Calculated properties

## C14 Cr₂Ti in #194
PBE results
elastic constant C33: 293 GPa
elastic constant C44: 57.8 GPa
elastic constant C66: 87.5 GPa

## calcium magnesium metasilicate diopside
HSE06 results
elastic constant C33: 274 GPa
elastic constant C44: 80.0 GPa
elastic constant C66: 69.4 GPa

## kagome metal Bi₅Ti₃Cs
BLYP results
elastic constant C33: 15.2 GPa
elastic constant C44: 3.6 GPa
elastic constant C66: 15.5 GPa

## dimorphite (tetraarsenic trisulfide)
PBE+D3 results
elastic constant C33: 18.4 GPa
elastic constant C44: 9.8 GPa
elastic constant C66: 8.7 GPa

## 211 MAX phase vanadium aluminum carbide
r2SCANh results
elastic constant C33: 353 GPa
elastic constant C44: 161 GPa
elastic constant C66: 134 GPa

## Bi4Ge3O12 in I-43d
PBEsol results
elastic constant C33: 117 GPa
elastic constant C44: 41.4 GPa
elastic constant C66: 41.4 GPa
measured: C44 = 43.6 GPa (single crystal, 298 K)

## diiron phosphide in #189
revPBE results
elastic constant C33: 300 GPa
elastic constant C44: 102 GPa
elastic constant C66: 96.7 GPa

## phenakite (beryllium silicate)
rev-vdW-DF2 results
elastic constant C33: 379 GPa
elastic constant C44: 84.1 GPa
elastic constant C66: 88.4 GPa
measured: C33 = 391 GPa (phenacite, single crystal, 298 K), C44 = 91.4 GPa

## D03 triiron silicide
LDA results
elastic constant C33: 356 GPa
elastic constant C44: 175 GPa
elastic constant C66: 175 GPa
measured: C44 = 135 GPa (single crystal, 293 K, ultrasonic)

## Na₃Li(SO₄)₂·6H₂O in #161
r2SCAN results
elastic constant C33: 59.2 GPa
elastic constant C44: 14.7 GPa
elastic constant C66: 17.7 GPa

## EuO in Fm-3m
optB86b-vdW results
elastic constant C33: 230 GPa
elastic constant C44: 55.6 GPa
elastic constant C66: 55.6 GPa
measured: C44 = 54 GPa (ultrasonic velocity)

## rutile zinc fluoride
vdW-DF3-opt2 results
elastic constant C33: 192 GPa
elastic constant C44: 34.0 GPa
elastic constant C66: 80.1 GPa
measured: C33 = 192.2 GPa, C44 = 39.5 GPa, C66 = 80.7 GPa

## rock-salt SrTe in Fm-3m
vdW-DF3-opt2 results
elastic constant C33: 88.4 GPa
elastic constant C44: 15.1 GPa
elastic constant C66: 15.1 GPa

## skutterudite rhodium triarsenide
r2SCANh results
elastic constant C33: 261 GPa
elastic constant C44: 84.6 GPa
elastic constant C66: 84.6 GPa

## Bi2Ge3O9 in P63/m
revTPSS results
elastic constant C33: 71.0 GPa
elastic constant C44: 25.2 GPa
elastic constant C66: 42.0 GPa

## C-type yttria
HSE06 results
elastic constant C33: 226 GPa
elastic constant C44: 76.4 GPa
elastic constant C66: 76.4 GPa
measured: C44 = 67 GPa (cubic, single crystal, 298 K)

## silver in #225
RPBE results
elastic constant C33: 91.6 GPa
elastic constant C44: 35.2 GPa
elastic constant C66: 35.2 GPa
measured: C44 = 45.4 GPa (cubic, 298 K)

## bcc barium
HSEsol results
elastic constant C33: 12.1 GPa
elastic constant C44: 10.7 GPa
elastic constant C66: 10.7 GPa
measured: C44 = 9.5 GPa (single crystal)

## antifluorite Na2S in Fm-3m
RPBE results
elastic constant C33: 50.1 GPa
elastic constant C44: 16.1 GPa
elastic constant C66: 16.1 GPa
measured: C44 = 21.3 GPa (antifluorite)

## Ca4Al6WO16 in I-43m
HSEsol results
elastic constant C33: 117 GPa
elastic constant C44: 57.1 GPa
elastic constant C66: 57.1 GPa

## normal spinel magnesium aluminate
MS2 results
elastic constant C33: 281 GPa
elastic constant C44: 152 GPa
elastic constant C66: 152 GPa
measured: C44 = 154 GPa (single crystal)

## zinc blende boron nitride
optB86b-vdW results
elastic constant C33: 780 GPa
elastic constant C44: 446 GPa
elastic constant C66: 446 GPa
measured: C44 = 480 GPa

## rubidium tetrachlorocuprate in #64
LAK results
elastic constant C33: 32.7 GPa
elastic constant C44: 14.3 GPa
elastic constant C66: 4.3 GPa

## CeRu4Sb12 in Im-3
r2SCAN results
elastic constant C33: 210 GPa
elastic constant C44: 48.4 GPa
elastic constant C66: 48.4 GPa